{"compound": "reidite (ZrSiO4)", "space_group": "I41/a", "method": "HISS", "computed band gap Eg [eV]": 6.9, "measured": "ZrSiO4 (amorphous): band gap 6.0 eV"}
{"compound": "trigonal aluminum tungsten oxide Al2WO6", "space_group": "P-31m", "system": "under biaxial strain of -2.4% in the (0001) plane", "method": "GGA-PBEsol", "computed band gap Eg [eV]": 2.7}
{"compound": "trigonal barium strontium arsenide Ba2SrAs2", "space_group": "P-3m1", "method": "PBEsol+D3(BJ)", "computed band gap Eg [eV]": 0.4}
{"compound": "cubic Sn6SiO8", "space_group": "F-43m", "system": "shear strain of +3.38% between the [110] and [001] directions", "method": "DD-r2SCANH+SOC", "computed band gap Eg [eV]": 3.0}
{"compound": "orthorhombic Ca2SiO4 (dicalcium silicate)", "space_group": "Fddd", "method": "PBE0+SOC", "computed band gap Eg [eV]": 6.7}
{"compound": "trigonal KLaGeF6", "space_group": "P3", "method": "HSE06 hybrid DFT", "computed band gap Eg [eV]": 6.1}
{"compound": "rhombohedral Rh-Pt-Ni-Al compound Rh2PtNiAl4", "space_group": "R-3m", "system": "shear strain of +3% between the [1-100] and [0001] directions", "method": "BEEF-vdW", "computed band gap Eg [eV]": 0.0}
{"compound": "tetragonal Y-Mg-Al-In compound Y6Mg2AlIn3", "space_group": "I4mm", "system": "constrained to the Y6Zn2AlIn3 lattice", "method": "HISS", "computed band gap Eg [eV]": 0.0}
{"compound": "V2Pt3Pd", "space_group": "Pmm2", "method": "HSE06 hybrid DFT", "computed band gap Eg [eV]": 0.0}
{"compound": "trigonal B2Al4P5As", "space_group": "P3m1", "system": "under biaxial strain of -0.75% in the (0001) plane", "method": "HSE06 hybrid DFT", "computed band gap Eg [eV]": 1.1}
{"compound": "hexagonal Ca2Cu2AsSb", "space_group": "P-6m2", "system": "under biaxial strain of +1.2% in the (10-10) plane", "method": "r2SCAN+SOC", "computed band gap Eg [eV]": 0.0}
{"compound": "zinc-blende magnesium selenide", "system": "+3% equibiaxial strain in (110), other strain components zero", "method": "HSE06 hybrid DFT", "computed band gap Eg [eV]": 3.3, "measured": "unstrained MgSe (zincblende, F-43m): band gap 4.0 eV"}
{"compound": "tetragonal gallium aluminum nitride GaAl4N5", "space_group": "I-4", "method": "RS-DDH", "computed band gap Eg [eV]": 5.0}
{"compound": "rhombohedral molybdenum gallium carbide Mo2GaC", "space_group": "R3m", "method": "HISS", "computed band gap Eg [eV]": 0.0, "measured": "Mo2GaC (P63/mmc): band gap 0 eV (a metal, no gap)"}
{"compound": "monoclinic Pd-Au-Zn compound PdAuZn10", "space_group": "C2/m", "method": "HISS", "computed band gap Eg [eV]": 0.0}
{"compound": "TaTi2SiC4", "space_group": "P3m1", "system": "-2.4% uniaxial strain along [0001]", "method": "r2SCAN meta-GGA", "computed band gap Eg [eV]": 0.0}